Computed values

crystal & space group & case & functional & remark & result & experimental value \\
\hline
Co1 N4 Sc2 Si1 & P-6m2 & - & DFT (PBE) & doubtful & density of states N(E) averaged over approximately E$_{F}$ ± 0.2 eV 0.720 states/eV per atom; spin polarisation near the Fermi level -15.91 % & - \\
Mo1 Si6 W2 & C222 & -3% biaxial strain in the (010) plane, other dimensions held & DFT (PBEsol) & - & average distance from each atom to its closest neighbor 2.484 angstrom; d$_{min}$(W–first shell) 2.502 angstrom; maximum first-shell W–neighbour separation r$_{max}$ 2.630 angstrom & - \\
KScTi2O6 & Amm2 & on the lattice of KScZr2O6 & DFT (r2SCAN) & - & m$_{h}$* (harmonic average over directions) 1.793 m_e & - \\
wurtzite BP & P63mc & - & DFT (PBEsol) & - & D$_{calc}$ 3.003 g/cc; average distance from each atom to its closest neighbor 1.952 angstrom; lattice constant a 3.180 angstrom; lattice constant c 5.275 angstrom; mean distance d$_{avg}$ of the 4 nearest atoms from the B site 1.958 angstrom & BP (sphalerite, F-43m): density 2.9 g/cm³ (low-temperature form) \\
ordered Ta$_{0.5}$Nb$_{0.5}$VO$_{5}$ & P4 & +1.6% uniaxial strain along [001] & DFT (PBEsol) & - & mean atomic volume 13 Å^3/atom & - \\
cubic perovskite CaSnO3 & Pm-3m & - & DFT (PBEsol) & - & B$_{0}$ 162 GPa & CaSnO3 (GdFeO3-type perovskite, Pnma): bulk modulus 163 GPa (isothermal, from high-pressure compression) \\
Nb1 Re1 Se2 Te2 & P2/m & - & r²SCAN+rVV10 & - & density of states N(E) averaged over approximately E$_{F}$ ± 0.2 eV 0.384 states/eV per atom & - \\
ZnTeO4 & P2/c & - & CHGNet 0.3.0 (machine-learned potential) & - & Voigt–Reuss–Hill shear modulus 34.81 GPa; Hill-averaged Young's modulus 93.43 GPa; polycrystalline Poisson's ratio ν (Hill average) 0.342; longitudinal sound velocity v$_{l}$ (polycrystalline) 4.866 km s⁻¹; isotropic aggregate V$_{S}$ 2.385 km s⁻¹; Debye temperature from elastic constants 352.1 K & - \\
Cu1 O2 Sn1 & P4mm & - & rVV10 & - & lattice constant a 3.865 angstrom; lattice constant c 4.325 angstrom; D$_{calc}$ 5.506 g/cc; average distance from each atom to its closest neighbor 2.046 angstrom & - \\
C5 Ta4 V1 & I4/mmm & +2% uniaxial strain along [100] & PET-OMAD-S (machine-learned potential) & - & mean atomic volume 11 Å^3/atom & - \\
Ag1 Cu1 & P3m1 & -2.25% biaxial strain in the (11-20) plane, other dimensions held & DFT (r2SCAN) & doubtful & total energy per atom referenced to zero strain 13.68 meV atom⁻¹ & - \\
ordered In$_{0.4}$Al$_{0.6}$P$_{0.4}$As$_{0.6}$ & R3m & - & MACE-MPA-0+D3(BJ) (machine-learned potential) & - & lowest optical phonon frequency at Γ (imaginary shown as negative) 40.30 cm⁻¹ & - \\
Ag5 In3 O4 & C2/m & on the lattice of In3Na5O4 & DFT (PBE) & - & density of states N(E) averaged over approximately E$_{F}$ ± 0.4 eV 0.268 states/eV per atom & - \\
ordered Sn$_{0.25}$Ge$_{0.75}$Se & Pm & - & rev-vdW-DF2 & - & conduction-band effective mass 0.23 m_e & - \\
Cr1 Lu1 O3 & Pnma & - & PET-OMat-S+D3(BJ) (machine-learned potential) & not the ground state & mean atomic volume 11 Å^3/atom & - \\
β-SnSe & - & - & HSE06@PBE & doubtful & calculated band gap 0.6 eV & SnSe (orthorhombic (GeS-type, Pnma)): band gap 0.99 eV (single crystal, 20 K, x-polarised optical absorption) \\
Ag2TaNbO6 & R3 & +2% biaxial strain in the (0001) plane & PW91 & - & calculated band gap 1.9 eV & - \\
Al3 Cu3 Ni2 & P-6m2 & - & DFT (PBE) & - & formation enthalpy -0.3 eV per atom & - \\
Co1 Cu1 P1 Sb1 & P3m1 & +2% biaxial strain in the (11-20) plane, other dimensions held & SevenNet-0 (machine-learned potential) & - & total energy per atom referenced to zero strain 8.711 meV atom⁻¹; half-trace of the in-plane stress tensor (compression negative) 4.011 GPa & - \\
Al1 Nb1 Ru1 Ti1 & F-43m & at 7.5 GPa & rev-vdW-DF2 & - & density of states N(E) averaged over approximately E$_{F}$ ± 0.2 eV 1.228 states/eV per atom; mean carrier speed at the Fermi energy 2.598 10⁵ m/s & - \\
O4 Si1 Ti1 & F-43m & - & PBE+rVV10L & without LO-TO splitting & highest-frequency Γ mode without LO–TO splitting 1059 cm⁻¹ & - \\
ordered YGa$_{0.5}$Al$_{1.5}$N$_{3}$ & Cm & - & HSE06@PBE & - & calculated band gap 3.2 eV & - \\
Janus SnSSe & - & -1.5% biaxial strain in the (0001) plane & PET-MAD-S 1.6+D3(BJ) (machine-learned potential) & without LO-TO splitting & highest-frequency Γ mode without LO–TO splitting 334 cm⁻¹ & - \\
α-BeCl$_{2}$ & - & -1% biaxial strain in the (100) plane & hybrid DFT (HSE06) & - & calculated minimum vertical band gap 8.084 eV & - \\
Pt1 Ta1 Te4 & P2/m & - & r²SCAN+rVV10 & - & density of states N(E) averaged over approximately E$_{F}$ ± 0.2 eV 0.559 states/eV per atom & - \\
WSi3C4 & P3m1 & - & optB88-vdW & - & mean atomic volume 11 Å^3/atom & - \\
ordered NaMg$_{0.5}$Cd$_{0.5}$ & P6$_{3}$/mmc & +1.5% uniaxial strain along [1-100] & DFT-LDA & without LO-TO splitting & highest-frequency Γ mode without LO–TO splitting 204 cm⁻¹ & - \\
Si3NbC4 & Cmmm & - & PET-OMat-S (machine-learned potential) & without LO-TO splitting & highest-frequency Γ mode without LO–TO splitting 779 cm⁻¹ & - \\
Pb1 Si5 & P3m1 & +2.4% uniaxial strain along [0001], other dimensions held & DFT-LDA & - & density of states N(E) averaged over approximately E$_{F}$ ± 0.2 eV 0.180 states/eV per atom & - \\
Cr1 Ge2 Sc1 & Cmcm & on the lattice of YCrGe2 & DFT (PBEsol) & - & magnetization M 0.6 μB per atom & - \\
Sn2GeSi & Pmm2 & -2% biaxial strain in the (001) plane & PET-OMat-S (machine-learned potential) & - & total energy per atom referenced to zero strain 5.619 meV atom⁻¹; half-trace of the in-plane stress tensor (compression negative) -1.552 GPa & - \\
C1 Cr1 N1 Zr1 & P4/mmm & - & LAK & - & density of states N(E) averaged over approximately E$_{F}$ ± 0.2 eV 0.220 states/eV per atom; mean carrier speed at the Fermi energy 6.347 10⁵ m/s; spin polarisation near the Fermi level 36.94 %; maximum spin magnetic moment on a single atom 2.606 μB & - \\